Calculated properties

hafnium tin carbide MAX phase (P6₃/mmc) | optB86b-vdW | lattice constant a: 3.328 Å | lattice constant c: 14.358 Å; vs lab value: a = 3.32, c = 14.38 Å (MAX phase)
tetragonal uranium diarsenide (P4/nmm) | PBE+D3 | lattice constant a: 3.920 Å | lattice constant c: 7.936 Å; vs lab value: a = 3.954, c = 8.116 Å (diffraction)
La4InSbS9 (P41212) | HSE06+D3 | lattice constant a: 10.121 Å | lattice constant c: 27.934 Å; vs lab value: a = 10.273, c = 28.312 Å (293 K, diffraction)
orthorhombic Sr₂Si₅N₈ (Pmn2₁) | optB86b-vdW | lattice constant a: 5.725 Å | lattice constant b: 6.841 Å | lattice constant c: 9.370 Å
cubic Os₂CsO₆ (Fd3̄m) | revPBE+D3 | lattice constant a: 10.222 Å; vs lab value: a = 10.149 Å (β-pyrochlore)
tetragonal thorium oxysulfide (P4/nmm) | r2SCAN+rVV10 | lattice constant a: 3.967 Å | lattice constant c: 6.745 Å; vs lab value: a = 3.96, c = 6.73 Å (PbFCl type)
tetragonal Au₂Hf (I4/mmm) | PBE0 | lattice constant a: 3.555 Å | lattice constant c: 8.717 Å; vs lab value: a = 3.527, c = 8.663 Å (MoSi2 type)
orthorhombic strontium plumbate | r2SCAN0 | lattice constant a: 5.929 Å | lattice constant b: 8.277 Å | lattice constant c: 5.823 Å; vs lab value: a = 5.952 Å (14 K, powder XRD, on the paper's own axes)
orthorhombic AuCdCsS₂ (Cmme) | B3LYP | lattice constant a: 6.998 Å | lattice constant b: 14.397 Å | lattice constant c: 6.357 Å; vs lab value: a = 6.583, b = 14.055, c = 6.037 Å (diffraction, on the paper's own axes)
Tl2BiP2S7 (C2/c) | RPBE (remark: it relaxed far from the starting structure) | lattice constant a: 24.437 Å | lattice constant b: 7.073 Å | lattice constant c: 20.513 Å | cell angle β: 118.49 degrees
perovskite gadolinium scandate | vdW-DF2 | lattice constant a: 5.866 Å | lattice constant b: 8.127 Å | lattice constant c: 5.595 Å; vs lab value: a = 5.745, b = 7.931, c = 5.481 Å (orthorhombic perovskite, Pnma setting, powder X-ray diffraction, on the paper's own axes)
C14 Fe₂Sc (P6₃/mmc) | r2SCAN meta-GGA | lattice constant a: 4.988 Å; vs lab value: a = 4.954, c = 8.104 Å (powder, energy-dispersive XRD at zero pressure)